Calculated properties

formula	symmetry	method	result	observed
tetragonal intermetallic Sr2Zn3In5	P-4m2, no. 115	DFT (r2SCAN)	principal component of the electric field gradient at the strontium site 2.53 ×10²¹ V/m²; quadrupole asymmetry parameter for strontium 0.32; modulus of the strontium nuclear quadrupole coupling e²Qq/h 18.6 MHz; highest zero-field quadrupole resonance frequency of the Sr nuclei 3.08 MHz	-
tetragonal intermetallic Ba2AgZn3Ga4	P-4m2, no. 115	DFT (r2SCAN)	principal component of the electric field gradient at the barium site 2.42 ×10²¹ V/m²; quadrupole asymmetry parameter for barium 0.03; modulus of the barium nuclear quadrupole coupling e²Qq/h 13.8 MHz; highest zero-field quadrupole resonance frequency of the Ba nuclei 6.92 MHz; principal component of the electric field gradient at the silver site 3.10 ×10²¹ V/m²; quadrupole asymmetry parameter for silver 0.00	-
rutile MgF2	-	DFT (r2SCAN)	principal component of the electric field gradient at the magnesium site 0.70 ×10²¹ V/m²; quadrupole asymmetry parameter for magnesium 0.23; modulus of the magnesium nuclear quadrupole coupling e²Qq/h 3.38 MHz; highest zero-field quadrupole resonance frequency of the Mg nuclei 1.00 MHz; principal component of the electric field gradient at the fluorine site -4.72 ×10²¹ V/m²; quadrupole asymmetry parameter for fluorine 0.31	field gradient asymmetry = 0.32 (for Mg, at the Mg site, by nuclear magnetic resonance, on a powder), quadrupole coupling = 3.51 MHz (for Mg, for ²⁵Mg, by nuclear magnetic resonance, on a powder)
orthorhombic strontium gold antimonide SrAu3Sb	Cmcm, no. 63	r2SCAN+rVV10	principal component of the electric field gradient at the strontium site -1.57 ×10²¹ V/m²; quadrupole asymmetry parameter for strontium 0.06; modulus of the strontium nuclear quadrupole coupling e²Qq/h 11.6 MHz; highest zero-field quadrupole resonance frequency of the Sr nuclei 1.93 MHz; principal component of the electric field gradient at the antimony site 4.08 ×10²¹ V/m²; quadrupole asymmetry parameter for antimony 0.37	-
Ag3Au7Zn2	P2/m	DFT (r2SCAN)	principal component of the electric field gradient at the zinc site -6.26 ×10²¹ V/m²; quadrupole asymmetry parameter for zinc 0.78; modulus of the zinc nuclear quadrupole coupling e²Qq/h 18.5 MHz; highest zero-field quadrupole resonance frequency of the Zn nuclei 5.06 MHz	-
Pt2RhTe6	C2/m	r2SCAN+rVV10	principal component of the electric field gradient at the rhodium site 3.94 ×10²¹ V/m²; quadrupole asymmetry parameter for rhodium 0.25	-
K3LuSi2O7	P63/mmc	DFT (r2SCAN)	principal component of the electric field gradient at the lutetium site -3.38 ×10²¹ V/m²; quadrupole asymmetry parameter for lutetium 0.00; modulus of the lutetium nuclear quadrupole coupling e²Qq/h 285 MHz; highest zero-field quadrupole resonance frequency of the Lu nuclei 61.1 MHz; principal component of the electric field gradient at the silicon site 2.52 ×10²¹ V/m²; quadrupole asymmetry parameter for silicon 0.00	-
C10H14ClN3O2	Cc	r2SCAN+rVV10	principal component of the electric field gradient at the chlorine site -2.95 ×10²¹ V/m²; quadrupole asymmetry parameter for chlorine 0.57; modulus of the chlorine nuclear quadrupole coupling e²Qq/h 5.83 MHz; highest zero-field quadrupole resonance frequency of the Cl nuclei 3.07 MHz	-